[PBE] BaCu2S2 (I4/mmm): atomic volume = 19.4 Å^3/atom [experiment: BaCu2S2 (Pnma): volume 19.67 Å³/atom (diffraction)]
[r²SCAN] Na3Be3SiAs2 (P-6m2): incompressibility = 45 GPa
[r²SCAN] LiLu2NbO6 (Pmn21): formation enthalpy = -3.33 eV atom⁻¹
[HSE06] cesium strontium bromide (P4/mbm): calculated Eg^dir = 5.68 eV
[HSE06] In4Sn3O12 (P-1): calculated Eg^dir = 2.85 eV [experiment: In4Sn3O12 (R-3): optical gap 3.5 eV (rough estimate from transmission spectrum, degenerate n-type sputtered film, optical transmission)]
[r²SCAN+rVV10] Sr2CuAuAs2 (Pmma): calculated density = 6.99 g/cc, E_compound − E_competing phases = 3 meV per atom, cohesive energy of the solid = 3.99 eV atom⁻¹
[r²SCAN+U+rVV10] FeTiO3Br (Pmm2): atomic volume = 14.6 Å^3/atom
[PBE] Sc2FeCo3 (R-3m): calculated density = 6.44 g/cc, cohesive energy of the solid = 5.05 eV atom⁻¹, DOS at the Fermi level = 0.87 per eV per atom
[PBE] CoPt5Ge (P4/mmm): calculated density = 16.63 g/cc, E_compound − E_competing phases = 25 meV per atom, cohesive energy of the solid = 5.39 eV atom⁻¹, DOS at the Fermi level = 0.68 per eV per atom
[PBE] Ni6BeSi2 (P-62m): magnetic moment per atom = 0.00 μ_B/atom
[r²SCAN+U] CoMnFe2O6 (R3): formation enthalpy = -1.64 eV atom⁻¹
[r²SCAN linear response, mean field] BaCaCoN2 (C2/m): mean-field Néel temperature T_N from linear-response theory = 668 K
[r²SCAN] diboron trioxide (I213): calculated density = 1.49 g/cc, cohesive energy of the solid = 6.68 eV atom⁻¹ [experiment: B2O3 (amorphous): density 1.812 g/cm³ (298 K); B2O3 (phase not stated): cohesive energy 6.5206 eV per atom (298.15 K, enthalpy of atomisation at 298 K)]
[r²SCAN] Th3Pd3Sb4 (I-43d): calculated density = 10.25 g/cc, E_compound − E_competing phases = -173 meV per atom, cohesive energy of the solid = 5.18 eV atom⁻¹
[HSE06] YCu3S3 (R-3): calculated energy gap = 2.21 eV [experiment: YCu3S3 (trigonal, P-3): band gap 1.78 eV (conductivity)]
[r²SCAN] Sr3SnH2 (Cmcm): magnetic moment per atom = 0.00 μ_B/atom
[PBE] Hf6RuTe2 (P-62m): atomic volume = 21.2 Å^3/atom
[HSE06] ZnBr2 (R-3m): calculated Eg^dir = 4.62 eV
[PBE] Rb2TlSn4 (I4mm): formation enthalpy = -0.18 eV atom⁻¹
[r²SCAN] Be4MoN4 (P63/mmc): formation enthalpy = -0.93 eV atom⁻¹
[r²SCAN+U] chromic fluoride (Pnma): maximum local magnetic moment = 2.39 Bohr magnetons, spontaneous magnetization = 0.00 T, magnetic energy difference ΔE = E_other − EFM (lowest-energy other order) = -10 meV per magnetic atom [experiment: CrF3 (R-3c): ordered moment 3 μB (for Cr, 4.2 K)]
[r²SCAN+rVV10] Cs3SbO3 (P213): calculated density = 5.04 g/cc, E_compound − E_competing phases = -109 meV per atom, cohesive energy of the solid = 3.66 eV atom⁻¹
[PBE] CeB3 (P2/m): calculated energy gap = 0.00 eV
[r²SCAN, harmonic] RbTaO3 (Pm-3m): r2SCAN frequency of the lowest optical mode at Γ (negative values denote imaginary frequencies) = -135 cm-1, highest optical phonon frequency at the Gamma point calculated with r2SCAN without LO/TO splitting = 487 cm-1, min. cell-doubling phonon freq. (r2SCAN, imaginary as negative) = -79 cm-1, r2SCAN most negative phonon frequency (0 if no imaginary modes) = -135 cm-1, highest phonon frequency calculated with r2SCAN = 876 cm-1
[r²SCAN] Cs2NiO3 (Cmcm): calculated density = 4.65 g/cc, E_compound − E_competing phases = 52 meV per atom, cohesive energy of the solid = 3.64 eV atom⁻¹
[r²SCAN+rVV10] Li5BiI2 (R3m): formation enthalpy = -0.95 eV atom⁻¹
[HSE06] MgP2N4 (I-4): calculated Eg^dir = 6.22 eV
[r²SCAN+rVV10] NbReO4Cl4 (Cm): magnetic moment per atom = 0.00 μ_B/atom
[r²SCAN+rVV10] K3TaS4 (I-43m): magnetic moment per atom = 0.00 μ_B/atom
[a learned potential] Cu2MgSiTe4 (I-42m), pair: Cu Mg: energy cost of the most favorable two-atom site exchange (ML potential) = 0.33 eV, relative energy of the lowest alternative ordering in a small cell (MLIP) = 13 meV per atom
[HSE06] SrCaTiO4 (Cmcm): calculated energy gap = 5.53 eV
[PBE] TbMgIn (P-62m): calculated density = 6.39 g/cc, E_compound − E_competing phases = -84 meV per atom, DOS at the Fermi level = 0.16 per eV per atom